First-principles data

compound & symmetry & case & functional & remark & result & observed \\
\hline
AgCd$_{2}$InS$_{4}$ & I$\bar{4}$2m & - & SevenNet-l3i5+D3(BJ) (machine-learned potential) & - & volume 24.7 Å3/atom & - \\
TaW$_{2}$Nb$_{2}$ & I4/mmm & - & MACE-MPA-0 (machine-learned potential) & - & wavenumber of the lowest-lying optical phonon at the Brillouin zone centre (negative if imaginary) 86.20 cm-1 & - \\
Ti$_{3}$Te$_{2}$ & I4/mmm & - & HSE06+D3(BJ) & - & volume 19.5 Å3/atom & - \\
MgVO$_{3}$ & Cmcm & - & HSE06 & - & theoretical bandgap energy 4.04 eV & - \\
Y$_{2}$CoRu$_{3}$P$_{4}$ & C222 & (001)-plane biaxial strain: -1% & vdW-DF3-opt2 & - & theoretical bandgap energy 0.00 eV & - \\
MgZnCdBeSe4 & I-4 & - & PBEsol & - & volume 22.9 Å3/atom & - \\
HfTi$_{3}$Ge$_{2}$C$_{6}$ & P3m1 & keeping the HfTi$_{3}$Si$_{2}$C$_{6}$ lattice & HSE06 & - & theoretical smallest valence-to-conduction band gap at the same k-point 1.568 eV & - \\
Lu$_{2}$PdZnO$_{6}$ & R$\bar{3}$ & - & HSE06 & - & theoretical bandgap energy 3.35 eV & - \\
InCu3S2 & C2/m & - & r²SCAN+rVV10 & doubtful & directional harmonic mean hole mass ⟨1/m$_{h}$*⟩⁻¹ 0.404 m0 & - \\
Hf$_{3}$NbC$_{4}$ & Pm$\bar{3}$m & - & HSE06 & - & bulk modulus B 268 GPa & - \\
AlGaTe$_{3}$ & Cc & - & HSE12s & - & theoretical smallest valence-to-conduction band gap at the same k-point 1.428 eV & - \\
YAlCO & P6$_{3}$mc & - & RPA@r²SCAN & - & ΔE$_{f}$ -1.91 eV per atom & - \\
ReAlB$_{4}$ & P6/mmm & - & rVV10 & doubtful: it includes the strain energy of another functional's geometry & ΔE$_{f}$ 0.13 eV per atom & - \\
Cs2Na2SeTe & P4mm & - & MS-PBEl & - & volume 39.0 Å3/atom & - \\
trigonal LiNbO$_{3}$ & - & (0001)-plane biaxial strain: +2% & PBEsol & without LO-TO splitting & maximum zone-center phonon frequency (no LO-TO splitting) 869 cm-1 & unstrained LiNbO3 (R-3): highest zone-centre phonon = 738 cm⁻¹ (powder, Raman scattering) \\
strontium scandium ruthenium oxide Sr2ScRuO6 & No. 225 & - & MACE-MPA-0 (machine-learned potential) & not the ground state & ΔE$_{f}$ -2.61 eV per atom & - \\
Si$_{2}$Sb$_{2}$TeSe$_{5}$ & P1 & 3 GPa & rVV10 & without LO-TO splitting & maximum zone-center phonon frequency (no LO-TO splitting) 512 cm-1 & - \\
CsRbGeBr$_{4}$ & I4mm & - & PBEsol & - & bulk modulus B 18 GPa & - \\
Te2As2S & R-3m & - & LDA & doubtful & directional harmonic mean hole mass ⟨1/m$_{h}$*⟩⁻¹ 0.335 m0 & - \\
Sc2InS & R3m & - & HSE06 & - & density of states N(E) averaged over approximately E$_{F}$ ± 0.2 eV 0.377 states/eV per atom & - \\
SnSb$_{2}$Te$_{4}$ & R$\bar{3}$m & uniaxially strained by -1% along [1$\bar{1}$00] & rVV10 & without LO-TO splitting & maximum zone-center phonon frequency (no LO-TO splitting) 154 cm-1 & unstrained SnSb2Te4 (R-3m): highest zone-centre phonon = 160.9 cm⁻¹ (Raman scattering) \\
CsZnSbCl$_{6}$ & P312 & - & PBEsol & - & ΔE$_{f}$ -1.27 eV per atom & - \\
RhNiCu & P4mm & - & r2SCAN & - & density of states N(E) averaged over approximately E$_{F}$ ± 0.2 eV 0.955 states/eV per atom; DOS spin polarization near E$_{F}$ -51.13 %; largest local magnetic moment (spin contribution) 0.842 μ_B & - \\
CaPdGa$_{2}$Si & Imm2 & - & HSE12+SOC & - & density of states N(E) averaged over approximately E$_{F}$ ± 0.2 eV 0.239 states/eV per atom & - \\
HfCuZn & P$\bar{6}$m2 & - & PBEsol & - & electron-phonon resistivity at 300 K 33.1 uOhm cm & - \\
ordered CdS$_{0.75}$Se$_{0.25}$ & I4/mmm & uniaxially strained by -1% along [100] & r2SCAN & - & volume 20.9 Å3/atom & - \\
GdAg$_{2}$Si$_{2}$ & I4/mmm & - & PBEsol & - & density 7.901 g cm⁻³; average nearest-neighbor distance 2.564 Å; lattice constant a 4.123 Å; c-axis length 10.61 Å; ⟨d⟩ from the Ag site to its 4 NNs 2.554 Å & a = 4.151, c = 10.709 Å (diffraction) \\
BeOsSn & I4mm & - & PET-OMat-S (machine-learned potential) & - & ΔE$_{f}$ 0.04 eV per atom & - \\
Ba$_{2}$Co$_{3}$IrAs$_{4}$ & C222 & - & HSE06 & doubtful: the cell and its end members may not have kept one structure & enthalpy of mixing ΔH$_{mix}$ from the I4/mmm end members BaIr$_{2}$As$_{2}$ and BaCo$_{2}$As$_{2}$ -176.0 meV/atom & - \\
ZrSi$_{2}$Ge & I4/mmm & - & LDA & - & volume 16.1 Å3/atom & - \\
tetragonal SrTiO3 & I4/mcm & +1.2% shear strain between [110] and [001] & PBEsol & - & strain energy 0.466 meV/atom; shear stress component 1.132 GPa & - \\
pyrite-type RuS$_{2}$ & Pa$\bar{3}$ & - & r2SCAN & - & VRH shear modulus G 131.8 GPa; VRH Young's modulus 318.6 GPa; elastic stiffness constant C$_{11}$ 430.2 GPa; elastic stiffness constant C$_{12}$ 58.74 GPa; elastic stiffness constant C$_{44}$ 104.4 GPa & - \\